formula & symmetry & system & theory & remark & result & measured \\
\hline
Na$_{2}$CuBiF$_{6}$ & No. 123 & - & PBEsol & - & theoretical band gap 0.00 eV & - \\
CoCuAl & No. 216 & +1% equibiaxial strain in (111) & EAM (force field) & - & energy relative to the unstrained cell 0.165 meV/atom; mean in-plane stress, positive in tension 0.142 GPa & - \\
zinc-blende AlP & F-43m & - & PBE & - & lattice constant a 5.506 Å; density 2.306 g/cm³; mean distance to the nearest neighbour 2.384 Å & a = 5.467 Å, density = 2.4 g/cm³ (cubic, 300 K) \\
SiC & No. 187 & - & PET-MAD-S 1.6 (machine-learned potential) & - & energy relative to the Cm structure 437.0 meV/atom & - \\
Hf$_{3}$Bi$_{2}$S$_{3}$ & No. 189 & - & MACE-MPA-0 (machine-learned potential) & - & lowest optical phonon at the zone centre (negative if imaginary) 67.26 cm⁻¹ & - \\
InAl2GaP3Sb & P1 & - & SevenNet-l3i5 (machine-learned potential) & without LO-TO splitting & top optical phonon 401 cm⁻¹ & - \\
ordered Sn$_{0.2}$Ge$_{0.4}$Si$_{0.4}$ & No. 160 & -3.6% equibiaxial strain in (0001) & GFN1-xTB (tight binding) & - & volume 23.7 Å³ per atom & - \\
SnSi$_{5}$C$_{6}$ & No. 6 & - & MACE-MPA-0 (machine-learned potential) & - & shear modulus (Hill average) 131.9 GPa; Young's modulus (Hill average) 321.8 GPa & - \\